First-principles data

We ran r2SCAN meta-GGA on GaAl4Sb5 in Imm2 (remark: without LO-TO splitting) and found that its highest-frequency Γ mode without LO–TO splitting is 324 cm^-1.
We ran WC on BaCO3 in R3m (-1% biaxial strain in the (0001) plane) and found that its volume is 14.7 Å3/atom. Experimentally, unstrained BaCO3 (Pnma) has a volume of 15.22 Å³/atom (diffraction).
When Ge₂S₂SeTe in Cm is calculated with r2SCAN+D3(BJ), the effective mass of electrons is 0.55 m_0.
When NaLuS2 in R-3m (-1.5% biaxial strain in the (0001) plane) is calculated with OFR2, the E_strained − E_unstrained is 4.274 meV/atom and the direction-averaged in-plane stress σip (positive for tension) is -2.094 GPa.
When BScSe₃ in R3̄c is calculated with DFT-LDA, the orientationally averaged effective hole mass (harmonic average) is 0.369 m_0.
We ran HSE06 hybrid DFT on AlAs₂Ga₂P in Imm2 and found that its calculated Eg (direct) is 2.006 eV and its orientationally averaged effective hole mass (harmonic average) is 0.228 m_0.
We ran HSE06 hybrid DFT on CuGaNi₂ in P4/mmm (shear strain of +6.75% between the [110] and [001] directions) (remark: without LO-TO splitting) and found that its highest-frequency Γ mode without LO–TO splitting is 292 cm^-1.
We ran r2SCAN+rVV10 on Cs2ZrCl6 in P-3m1 and found that its calculated Eg is 4.03 eV. Experimentally, Cs2ZrCl6 (Fm-3m) has an optical gap of 4.77 eV (nanostructure, UV-visible absorption onset).
We ran optB88-vdW on LaBiSc2O6 in Imm2 and found that its formation energy per atom is -3.29 eV/atom.
We ran HSE06 hybrid DFT on B₂NiY in Amm2 (+1.5% [100] uniaxial strain) and found that its lowest zone-centre optic mode frequency (negative when imaginary) is 140.5 cm^-1.
We ran r2SCAN meta-GGA on Ba₅Se₂SrTe₄ in C2/m (remark: doubtful) and found that its effective mass of electrons is 0.40 m_0.
We ran HSE06+BSE on hexagonal lanthanum(III) oxide (shear strain of +3.6% between the [11̄00] and [0001] directions) (remark: doubtful) and found that its ground-state direct-exciton binding energy is 0.492 eV and its index of refraction n at a wavelength of 589 nm accounting for electron-hole attraction is 2.205. As measured, unstrained La2O3 (P-3m1) has a refractive index of 1.89 (at 2000 nm).